Computed values

CsF₄KO₂W (space group Cm, No. 8) / PET-OMat-S (machine-learned potential) (remark: doubtful: it relaxed to a cell whose proportions differ from the given one's by over 8%) / volume 20.4 Å³/atom
NaAlAsH (space group P63mc), at 6 GPa / DFT-HSE06 / volume 16.4 Å³/atom
VIr2Rh (space group P4/mmm), -2% biaxial strain in the (110) plane / BEEF-vdW / volume 13.7 Å³/atom
Ag₂GeTe₄Zn (space group I4̄2m, No. 121) / DFT-HSE06 / volume 30.9 Å³/atom
WMoS4 (space group P-6m2) / GFN1-xTB (tight binding) (remark: doubtful: it relaxed to a cell whose proportions differ from the given one's by over 8%) / volume 17.3 Å³/atom
Bi₂Se₆Sr₃ (space group R3̄m, No. 166), -1% uniaxial strain parallel to [11̄00] / rVV10 / volume 30.5 Å³/atom
Al₂CuNb (space group P4/mmm, No. 123) / PET-OMat-S (machine-learned potential) / volume 15.1 Å³/atom
BrCdCl₅RbY (space group P1, No. 1) / DFT-PBEsol / volume 32.8 Å³/atom
B₂Mn (space group Cmmm, No. 65) / OFR2 (remark: not the ground state) / volume 7.5 Å³/atom; vs measured: B2Mn (P6/mmm): volume 7.93 Å³/atom (diffraction)
Au₈SiSn (space group P4̄2m, No. 111) / r²SCAN+D3(BJ) / volume 19.3 Å³/atom
famatinite Cu₃S₄Sb / r²SCAN+D4 / volume 19.1 Å³/atom; vs measured: volume 19.55 Å³/atom (diffraction)
Co₂Cu₂NiTa (space group Imm2, No. 44) / MACE-MPA-0 (machine-learned potential) / volume 12.3 Å³/atom